Simulation summary

Calculations on SrHg (space group Pm-3m, no. 221) with DFT-PBE yield a c44 of 17.32 GPa, a Poisson's ratio (Voigt–Reuss–Hill average) of 0.269, an isotropic aggregate VP of 2.548 km s⁻¹, an isotropic aggregate VS of 1.433 km s⁻¹ and a Debye temperature from elastic wave velocities of 148.8 K. Calculations on ordered Ga0.75Al0.25N (space group P-43m, no. 215) (+2% isotropic strain within the (001) plane) with DFT-PBEsol yield a volume per atom of 11.3 A^3/atom. Calculations on In2Ga2SSe3 (space group P3m1, no. 156) (+2.4% isotropic strain within the (0001) plane) with HSE06@PBE yield a calculated Eg of 0.63 eV. Calculations on Ga2AlAs2Sb (space group Imm2, no. 44) (uniaxially strained by -1.5% along [100]) with DFT-r2SCAN yield a volume per atom of 24.6 A^3/atom. Calculations on B2 NiAl (space group Pm-3m) (on the lattice of IrAl) with TPSS yield a mean density of states in a window of roughly ±0.2 eV centred on EF of 0.455 states/eV per atom, a Fermi velocity averaged over the Fermi surface of 7.059 10⁵ m/s and a largest atomic spin magnetic moment of 0.000 μB. Calculations on L10 PtFe (space group P4/mmm, no. 123) with AM05 yield a volume per atom of 13.3 A^3/atom. In the lab, it shows a volume of 13.80 Å³/atom (diffraction). With r²SCAN+rVV10, we obtain for BiSb3Se2Te4 (space group R3m, no. 160) a calculated Eg of 0.25 eV. With DFT-PBEsol, we obtain for an atomically thin sheet of ordered W0.5Mo0.5S2 (uniaxial strain of +0.75% in the sheet plane, transverse to the shortest primitive vector) an ionization potential (IP) of 5.84 eV. With DFT-PBE, we obtain for ordered Ge0.75Si0.25O2 (space group C2/m, no. 12) (uniaxially strained by +1% along [001]) a volume per atom of 9.3 A^3/atom. Calculations on Re3Mn3In2C2 (space group P-4m2, no. 115) ((001) biaxial strain, ε∥ = -4.5%, ε⊥ = 0) with SCAN (remark: not the ground state) yield a total magnetic moment per atom of 0.78 μB/atom. Calculations on rocksalt MnTe (space group Fm-3m, no. 225) with DFT (LDA) (remark: not the ground state) yield a mean density of states in a window of roughly ±0.2 eV centred on EF of 0.948 states/eV per atom, a Fermi velocity averaged over the Fermi surface of 4.699 10⁵ m/s, a spin polarization near the Fermi level of -48.40 % and a largest atomic spin magnetic moment of 3.559 μB. When MnTe (NiAs type, P63/mmc) is measured, the ordered moment is 5 μB (for Mn). Calculations on Ir2TlPb2 (space group P-3m1, no. 164) (uniaxially strained by -1.2% along [0001]) with DFT-PBEsol yield an average transverse strain of 0.531 %. With DFT-PBE, we obtain for vacancy-ordered double perovskite Rb2TiCl6 (space group Fm-3m) a volume per atom of 29.6 A^3/atom. In the lab, it shows a volume of 27.13 Å³/atom (diffraction). With GW (G0W0@PBE), we obtain for Zn2HfGeO6 (space group R3, no. 146) a calculated smallest direct gap of 4.805 eV. Calculations on Co3Pd2Ni2 (space group R3m, no. 160) (+0.8% isotropic strain within the (0001) plane) with PET-OMat-S (machine-learned potential) yield a volume per atom of 12.4 A^3/atom. Calculations on PbSnSSe (space group Amm2, no. 38) (uniaxially strained by -3% along [100]) with rev-vdW-DF2 (remark: doubtful) yield a hole effective mass mh* harmonically averaged over directions of 0.209 m_e. Calculations on Cd2HgZnS4 (space group Cm, no. 8) with DFT-PBEsol yield an electron effective mass m* of 0.10 m_e. Calculations on Ti4Pt3NiSi8 (space group Pm) (+2% uniaxial strain along [001]) with DFT-r2SCAN yield a mean density of states in a window of roughly ±0.4 eV centred on EF of 0.530 states/eV per atom. Calculations on β-FeB (space group Pnma) (spins ferromagnetic) with revPBE yield a volume per atom of 8.1 A^3/atom. Measurements on FeB (Pnma) find a volume of 8.23 Å³/atom (300 K, diffraction). With DFT-PBE, we obtain for Zr3Sc (space group Pm-3m, no. 221) a total DOS at the Fermi energy of 1.630 states/eV per atom. With DFT-r2SCAN, we obtain for SrPbTiSnO6 (space group Pmm2, no. 25) (+3% isotropic strain within the (001) plane) a calculated Eg of 3.12 eV. Calculations on Al (space group Fm-3m) (-3.6% biaxial strain in the (110) plane) with DFT-PBE yield a volume per atom of 16.0 A^3/atom. In experiments on unstrained Al (Fm-3m), the volume is 16.60 Å³/atom (diffraction). Calculations on Pd2As (space group Cmc21, no. 36) with DFT-r2SCAN yield a volume per atom of 15.7 A^3/atom. As measured, it has a volume of 14.98 Å³/atom (diffraction). Calculations on Pb2HgS2Se (space group P3m1, no. 156) with PBE+U yield a calculated Eg of 0.36 eV. With DFT (LDA), we obtain for Hf3Si4C3Ge4 (space group R3m, no. 160) (remark: doubtful: it includes the strain energy of another functional's geometry) an enthalpy of formation of 0.19 eV atom⁻¹. With GFN1-xTB (tight binding), we obtain for Co2NiSi6 (space group I4/mmm) (-0.8% biaxial strain in the (110) plane) an energy relative to the unstrained structure of 0.789 meV/atom and a ⟨σ∥⟩ (tension positive) of -1.055 GPa. Calculations on Mg2Cu3O5 (space group I-4m2, no. 119) with MACE-MPA-0 (machine-learned potential) yield a c44 of 43.48 GPa. With HSE06@PBE, we obtain for Mg2Cd2Te3Se (space group C2, no. 5) (-0.5% isotropic strain within the (001) plane) a calculated smallest direct gap of 2.205 eV. With DFT (LDA), we obtain for GaAs (-2% isotropic strain within the (001) plane) a hole effective mass mh* harmonically averaged over directions of 0.085 m_e, an energy relative to the unstrained structure of 7.358 meV/atom and a ⟨σ∥⟩ (tension positive) of -2.646 GPa. In the lab, unstrained GaAs (zinc blende, F-43m) shows a hole mass of 0.5 m_e. Calculations on PbGe11 (space group P3m1, no. 156) with DFT-PBE yield a volume per atom of 25.3 A^3/atom. With DFT-r2SCAN, we obtain for CO2 (space group P6222, no. 180) (remark: without LO-TO splitting) a highest Γ-point phonon frequency of 1261 cm^-1. Experiment gives CO2 (alpha-CO2 (cubic), Pa-3) a highest zone-centre phonon of 2344 cm⁻¹ (film, 65 K, infrared transmission spectroscopy). Calculations on Co3Ni2Si10 (space group R-3m) (-3% biaxial strain in the (11-20) plane) with DFT (LDA) yield a c of 44.61 angstrom, a mass density of 5.323 g/cc, an average nearest-neighbor distance ⟨dNN⟩ of 2.227 angstrom, a shortest bond length from Si to its first coordination sphere of 2.204 angstrom, a maximum first-shell Si–neighbour separation r_max of 2.647 angstrom and a strain component in the direction normal to (11-20) of 2.318 %.